At the r²SCAN+rVV10 level, CsHgBr3 [No. 152] shows a volume of 35.9 Å³/atom. Measurements on CsHgBr3 (P32) find a volume of 37.04 Å³/atom (296 K, diffraction).
At the r2SCAN meta-GGA level, Ti2Al3C4 [No. 194] shows a volume of 10.8 Å³/atom.
At the r²SCAN+rVV10 level, CsAgHgSe2 [No. 67] shows a volume of 28.6 Å³/atom.
According to r²SCAN+rVV10, AuTeBr7 [No. 2] has a volume of 32.3 Å³/atom.
According to r²SCANh, matlockite lead fluorochloride has a volume of 20.4 Å³/atom. In experiments on it, the volume is 20.40 Å³/atom (diffraction).
According to DFT (PBE), KWF7 [No. 160] has a volume of 27.6 Å³/atom.
At the r2SCAN meta-GGA level, GdPdPb [No. 189] shows a volume of 23.1 Å³/atom.
According to DFT (PBE), RbNdTe2 [P63/mmc] has a volume of 40.1 Å³/atom. Measurements on RbNdTe2 (R-3m) find a volume of 38.70 Å³/atom (diffraction).
According to r2SCAN meta-GGA, Pb2FeSbO6 [C2] has a volume of 14.0 Å³/atom.
At the r2SCAN meta-GGA level, Sr2La2O5 [No. 63] shows a volume of 17.2 Å³/atom.
According to r2SCAN meta-GGA, Li2ZrTeO6 [No. 146] has a volume of 10.7 Å³/atom. As measured, Li2ZrTeO6 (R3) has a volume of 10.69 Å³/atom (diffraction).
According to r2SCAN meta-GGA, Th3NbAlSn4 [No. 63] has a volume of 26.2 Å³/atom.